Calculated properties

Q: What does r²SCAN give for hexagonal TaYN2 (P63/mmc, #194)?
A: The formation enthalpy is -1.6 eV/atom.

Q: What does r²SCAN give for Mo3Re2C (P4132)?
A: The formation enthalpy is 0.0 eV/atom.

Q: What does r2SCAN+rVV10 give for HfGeAs2Te6 (Cm)?
A: The formation enthalpy is -0.3 eV/atom.

Task: estimate the HSE06 result for NaYO2 (P63/mmc).
Answer: formation enthalpy -2.9 eV/atom

Task: estimate the r2SCAN+rVV10 result for KGeIF2 (P21/m).
Answer: formation enthalpy -2.0 eV/atom

Task: estimate the r²SCAN result for NaBi3S2 (P-3m1).
Answer: formation enthalpy -0.4 eV/atom

Task: estimate the r²SCAN result for YBiCu2S4 (Pm).
Answer: formation enthalpy -1.0 eV/atom

Task: estimate the HSE06 result for orthorhombic Be4ZnS5 (Cmc21, #36).
Answer: formation enthalpy -1.1 eV/atom

Task: estimate the r2SCAN+rVV10 result for rhombohedral TiNiBa2O6 (R-3m, #166).
Answer: formation enthalpy -2.7 eV/atom

Q: What does r2SCAN+U give for trigonal ULi2F6 (P31m, #157)?
A: The formation enthalpy is -3.6 eV/atom.

Q: What does r2SCAN+rVV10 give for triclinic TiS2C2N2Cl2 (P-1, #2)?
A: The formation enthalpy is -0.6 eV/atom.

Task: estimate the r²SCAN result for hexagonal GaTiZr (P63/mmc, #194).
Answer: formation enthalpy -0.5 eV/atom

Task: estimate the r²SCAN result for rhombohedral GaZnK2H2 (R3m, #160).
Answer: formation enthalpy -0.2 eV/atom

Task: estimate the rev-vdW-DF2 result for monoclinic dimercury oxide (C2/c, #15).
Answer: formation enthalpy -0.2 eV/atom

Q: What does PBEsol give for orthorhombic Hf2AcRbO6 (Pmn21, #31)?
A: The formation enthalpy is -3.3 eV/atom.

Q: What does PBEsol give for Ti3O4F2 (P4/mmm)?
A: The formation enthalpy is -3.1 eV/atom.

Q: What does optB86b-vdW give for orthorhombic stannous iodide (Cmcm, #63)?
A: The formation enthalpy is -0.5 eV/atom.
Measurements on SnI2 (C2/m) find a formation enthalpy of -144 kJ/mol (at 298 K, from heats of solution).

Task: estimate the r2SCAN+rVV10 result for rhombohedral SrTl2O2 (R-3m, #166).
Answer: formation enthalpy -1.7 eV/atom

Task: estimate the r2SCAN+rVV10 result for Na2TlSbSe3 (P213).
Answer: formation enthalpy -0.8 eV/atom

Task: estimate the r2SCAN+rVV10 result for CaBi2Se4 (I-4m2).
Answer: formation enthalpy -0.9 eV/atom

Q: What does LDA give for monoclinic SrB2S4 (Cc, #9)?
A: The formation enthalpy is -0.9 eV/atom.

Q: What does r²SCAN give for tetragonal NbCdCsTe4 (I-4, #82)?
A: The formation enthalpy is -0.7 eV/atom.

Q: What does r²SCAN give for NaBi2InO6 (R3)?
A: The formation enthalpy is -1.4 eV/atom.

Q: What does PBE0 give for tetragonal CaCl2F8 (P4/mcc, #124)?
A: The formation enthalpy is -1.4 eV/atom.